DFT results

At the DFT-r2SCAN level, K2TeBr4I2 (space group I4/m, No. 87) shows a cell volume per atom of 37.4 Å^3/atom.
According to CHGNet 0.3.0 (machine-learned potential), aluminum vanadate (space group F-43m, No. 216) (-1% (001) biaxial strain) has a min. optical phonon freq. at Γ (imag. as negative) of -105.7 cm⁻¹.
According to DFT-r2SCAN, intermetallic CrCoNi2 (space group P4/mmm, No. 123) has a min. optical phonon freq. at Γ (imag. as negative) of 213.1 cm⁻¹.
According to DFT-r2SCAN, strontium vanadium palladium oxide (SrV2PdO8) (space group P-3, No. 147) has an electron band mass of 2.85 m₀.
According to DFT (LDA), strontium calcium cadmium iodide (SrCaCdI6) (space group P312, No. 149) has an electron band mass of 0.35 m₀.
At the PBE0 level, calcium magnesium hydride (CaMg2H6) (space group P4/mmm, No. 123) (in the SrMg2H6 lattice) shows a calculated minimum direct band gap of 4.216 eV.
At the MACE-MPA-0 (machine-learned potential) level, tantalum titanium vanadium nitride (Ta2TiVN4) (space group P4mm, No. 99) shows a Hill-averaged shear modulus GH of 105.7 GPa, a polycrystalline Young's modulus (Hill) of 283.5 GPa, a C11 of 488.1 GPa, a C12 of 298.7 GPa, a C13 of 218.3 GPa and a C33 of 328.1 GPa.
According to DFT-PBEsol, ordered Mg0.75Zn0.25Se (space group Amm2, No. 38) (remark: without LO-TO splitting) has an ω_max(Γ) of 318 cm⁻¹.
At the DFT-PBEsol level, vanadium gallium carbide (V2GaC) (space group R3m, No. 160) shows a density of states N(E) averaged over approximately EF ± 0.2 eV of 0.518 states/eV per atom, a mean magnitude of the group velocity on the Fermi surface of 3.264 10⁵ m/s, a Hill-averaged shear modulus GH of 136.5 GPa, a polycrystalline Young's modulus (Hill) of 330.2 GPa, a C11 of 367.1 GPa and a C12 of 82.86 GPa.
At the DFT-PBEsol level, WRuCu2 (space group Ama2) (remark: doubtful) shows a density of states N(E) averaged over approximately EF ± 0.2 eV of 0.660 states/eV per atom.
According to SCAN, Hf2GeAs3 (space group P-4m2) has a density of states N(E) averaged over approximately EF ± 0.2 eV of 0.303 states/eV per atom.
According to DFT-r2SCAN, strontium tin nitride (SrSnN2) (space group I-42d, No. 122) has a ρ_calc of 5.724 g/cc, an average nearest-neighbor distance of 2.202 angstrom, a unit cell dimension a of 5.927 angstrom, a cell length c of 7.742 angstrom and an average distance d_avg from Sr to the 4 nearest atoms of 2.580 angstrom.
According to DFT (LDA), RbPBr6 (space group C2/m) (-1.5% biaxial strain in the (001) plane) has a calculated minimum direct band gap of 0.334 eV.
According to DFT-HSE06, Cd4MgSe2Te3 (space group Imm2) has a calculated minimum direct band gap of 1.637 eV.
According to HSE12s, manganese rhodium boride (Mn2RhB2) (space group Cmmm, No. 65) ([010]–[001] shear strain: +3%) has a magnetic moment per atom of 1.72 μB/atom.
At the DFT (LDA) level, Ta7Mo (space group P4/mmm) shows a density of states N(E) averaged over approximately EF ± 0.2 eV of 1.177 states/eV per atom.
At the DFT-PBEsol level, ordered TaGe0.5Si1.5 (space group P4mm, No. 99) (remark: without LO-TO splitting) shows an ω_max(Γ) of 348 cm⁻¹.
According to DFT-r2SCAN, titanium oxide (Ti6O) (space group P-31m, No. 162) (remark: without LO-TO splitting) has an ω_max(Γ) of 503 cm⁻¹.
According to r2SCAN+rVV10, magnesium vanadium oxide (Mg5VO6) (space group C2/m, No. 12) has a magnetic moment per atom of 0.25 μB/atom.
At the DFT-PBEsol level, CsAgO2 (space group C2/c) (remark: without LO-TO splitting) shows an ω_max(Γ) of 586 cm⁻¹.
At the DFT-HSE06 level, ordered Zr2As0.5P0.5 (space group Imma, No. 74) shows a density of states N(E) averaged over approximately EF ± 0.4 eV of 0.450 states/eV per atom, an ω_max(Γ) of the simulation cell of 322.8 cm⁻¹ and a formation energy referenced to the P4/nmm phases of Zr2As and Zr2P of 7.120 meV per atom.
According to BEEF-vdW, MgPdGa (space group P-6m2) has a product of resistivity and electron mean free path in the ab plane of 10.34 10⁻¹⁶ Ω m² and a ρ0 × λ (∥ c) of 21.29 10⁻¹⁶ Ω m².
According to DFT-HSE06, ScTaN2O (space group Pmc21, No. 26) has a calculated band gap of 2.46 eV.
According to r2SCAN+SOC, fcc gold (+1.5% uniaxial strain parallel to [001]) has a calculated band gap of 0.00 eV. Experiment gives unstrained Au (Fm-3m) a band gap of 0 eV (a metal, no gap).
At the DD-PBE0 level, SnFBr (space group C2/m, No. 12) shows a calculated band gap of 3.37 eV.
According to DFT (LDA), calcium tin sulfide (Ca3SnS4) (space group P4/mmm, No. 123) has a formation energy of -1.89 eV atom⁻¹.
According to DFT-r2SCAN, Cs2Rb2OIBr (space group I4mm, No. 107) has a calculated minimum direct band gap of 1.501 eV.
At the DFT-HSE06 level, LaPb3 (space group R-3m) shows a cell volume per atom of 30.1 Å^3/atom. In experiments on LaPb3 (Pm-3m), the volume is 30.16 Å³/atom (diffraction).
At the DFT-HSE06 level, zirconium tungsten aluminum carbide (ZrWAlC) (space group P-3m1, No. 164) shows a calculated band gap of 0.00 eV.
According to DFT-PBEsol, intermetallic MgScCu (space group Cmcm, No. 63) has a compression modulus of 74 GPa.
At the DFT-PBEsol level, W2NiAl3 (space group R-3m) shows a formation energy of -0.26 eV atom⁻¹.
According to BLYP, wolframite-type magnesium molybdate has an electron band mass of 1.73 m₀.